HSE06 run on InGa3As4 in Pm finished: mean bond length between the As site and its 4 nearest neighbours = 2.509 Å
PBEsol run on Li2MgCdAs2 in P-4m2 finished: formation energy = -0.60 eV per atom
r2SCAN run on Ba2SnGe in Amm2, biaxially strained by +2.25% in the (001) plane, cell otherwise fixed finished: mean density of states in a window of roughly ±0.2 eV centred on E_F = 0.289 states/eV per atom, ⟨v_F⟩ = 3.388 10⁵ m/s, total energy per atom referenced to zero strain = 8.601 meV/atom, average in-plane normal stress (+ tensile, − compressive) = 1.639 GPa
HSE06 run on SrGeF in R-3m finished: calculated minimum direct energy gap = 1.119 eV
PBEsol run on Ag2Au in I4/mmm, ε_biax = +2% in the (001) plane (remark: without LO-TO splitting) finished: highest optical phonon frequency at Γ = 162 cm^-1
PET-OMAD-S (machine-learned potential) run on Hf2MoCu in Fm-3m finished: compression modulus = 148 GPa
PBEsol run on HfPtPdCu in I-4m2, ε_biax = +0.8% in the (001) plane finished: mean density of states in a window of roughly ±0.2 eV centred on E_F = 0.363 states/eV per atom, ⟨v_F⟩ = 5.558 10⁵ m/s, total energy per atom referenced to zero strain = 1.622 meV/atom, average in-plane normal stress (+ tensile, − compressive) = 2.102 GPa
MACE-MPA-0+D3(BJ) (machine-learned potential) run on wolframite-type GaTaO4 in P2/c, ε_biax = +1.2% in the (001) plane finished: total energy per atom referenced to zero strain = 3.193 meV/atom, average in-plane normal stress (+ tensile, − compressive) = 3.848 GPa
HSE06 run on Sr2CrNbO6 in C2/m, +3% uniaxial strain along [010], other dimensions held (remark: not the ground state) finished: calculated E_g = 3.35 eV; vs experiment: unstrained Sr2CrNbO6 (Fm-3m): band gap 2.36 eV (diffuse reflectance)
PBEsol run on Ca2In3GaTe8 in Pm, ε_biax = +2.4% in the (010) plane finished: total energy per atom referenced to zero strain = 7.257 meV/atom, average in-plane normal stress (+ tensile, − compressive) = 1.435 GPa
HSE03 run on Rb2SF4Cl2 in I4/m finished: calculated E_g = 2.87 eV
mBEEF run on Ba2Mg3Zn in R-3m finished: volume = 31.9 Å³ per atom
SOGGA run on AgSnP in R3m finished: m_e* = 0.19 m_0
PBEsol run on ZnIn2ZrN4 in I-4 finished: C33 = 174.5 GPa, C44 = 68.28 GPa, Poisson's ratio (Voigt–Reuss–Hill average) = 0.351, polycrystalline P-wave velocity = 5.705 km/s, v_t (polycrystal) = 2.730 km/s, elastic-constant Debye temperature T_D = 375.4 K
PBEsol run on ZrSi2CGe2 in Imm2, ε_biax = -3% in the (100) plane finished: volume = 18.0 Å³ per atom
WC run on Sb3Te2 in R-3m (remark: doubtful: it relaxed to a cell whose proportions differ from the given one's by over 8%; without LO-TO splitting) finished: highest optical phonon frequency at Γ = 152 cm^-1
PBEsol run on InPtPd2 in P4/mmm finished: ρ_0λ averaged over transport directions = 9.992 10⁻¹⁶ Ω m², ρ_0λ within the basal plane = 11.17 10⁻¹⁶ Ω m², ρλ product along [001] = 8.253 10⁻¹⁶ Ω m², Poisson's ratio (Voigt–Reuss–Hill average) = 0.361, polycrystalline P-wave velocity = 4.411 km/s, v_t (polycrystal) = 2.054 km/s
r2SCAN run on Al4SiGe3P4 in Cm, biaxially strained by +2% in the (001) plane, cell otherwise fixed finished: lowest ω_opt(Γ) (< 0 if imaginary) = 76.72 cm^-1
r2SCAN run on Ga3AlP2As2 in R3m (remark: without LO-TO splitting) finished: highest optical phonon frequency at Γ = 441 cm^-1
PET-MAD-S 1.6 (machine-learned potential) run on CaInAlF6 in P312 finished: volume = 16.8 Å³ per atom
r2SCAN run on GaGe3C3N in Pm, at the lattice parameters of GaSi3C3N finished: static dielectric constant = 9.6
TPSS run on TiTe in Pnma finished: calculated E_g = 0.00 eV
OFR2 run on AlInPSb in Cm finished: formation energy = -0.31 eV per atom
WC run on HfVSi2C4 in P3m1 (remark: doubtful: it includes the strain energy of another functional's geometry) finished: formation energy = -0.04 eV per atom
r2SCAN run on MgTaSb in P4/nmm finished: ρλ product along [001] = 50.27 10⁻¹⁶ Ω m²
WC run on HfRh2Ni in P4/mmm finished: mean density of states in a window of roughly ±0.2 eV centred on E_F = 1.026 states/eV per atom, ⟨v_F⟩ = 3.179 10⁵ m/s
rVV10 run on ScSb2Se2S2Br in C2/m, uniaxial ε_[010] = +2%, ε_⊥ = 0 finished: calculated minimum direct energy gap = 1.241 eV
HSE06 run on PtAg2Cu4 in I4/mmm finished: formation energy = 0.06 eV per atom
PBEsol+D3(BJ)-ATM run on MgSnF6 in Fm-3m finished: formation energy = -2.91 eV per atom
PBEsol run on Ba2CaRuSe6 in I4/m finished: lowest ω_opt(Γ) (< 0 if imaginary) = -125.5 cm^-1
optB86b-vdW run on Zn6Ag2B in Fm-3m finished: volume = 14.7 Å³ per atom
WC run on AuIrS2 in R-3m (remark: doubtful: it includes the strain energy of another functional's geometry) finished: formation energy = -0.35 eV per atom